First-principles data

- AgCuLiCsBr4 [No. 5]: HSE calculated E_gap 3.61 eV
- SrSn4Se5 [Immm]: mTASK calculated E_gap 0.77 eV
- Pd4VW [No. 123]: HSE calculated E_gap 0.00 eV
- AlGeP [No. 156], same cell size and shape as AlSiP: HSE calculated E_gap 1.19 eV
- MgGeO3 [P21/m], +3.6% biaxial strain in the (001) plane, other dimensions held: HSE06+D3 calculated E_gap 4.92 eV; vs experimental value: unstrained MgGeO3 (Pbca): optical gap = 5.68 eV (polycrystal, 295 K, diffuse reflectance)
- Al3Ga4PAs6 [No. 160], [0001] axis strained uniaxially by -1.5%: MVS calculated E_gap 1.98 eV
- Al3B2As5 [No. 160], ε_biax = -2.4% in the (10-10) plane: r2SCANh calculated E_gap 1.09 eV
- In4Y3LaO12 [No. 6]: r²SCAN calculated E_gap 3.42 eV
- AuCuZr8Hf2 [No. 139]: HSE calculated E_gap 0.00 eV
- Zn2SnRb2Te4 [No. 12]: HSE calculated E_gap 1.01 eV
- Cd4S3Se [I4/mmm]: MS2 calculated E_gap 0.29 eV
- CrSnInF6 [No. 143]: LDA+U+SOC calculated E_gap 2.27 eV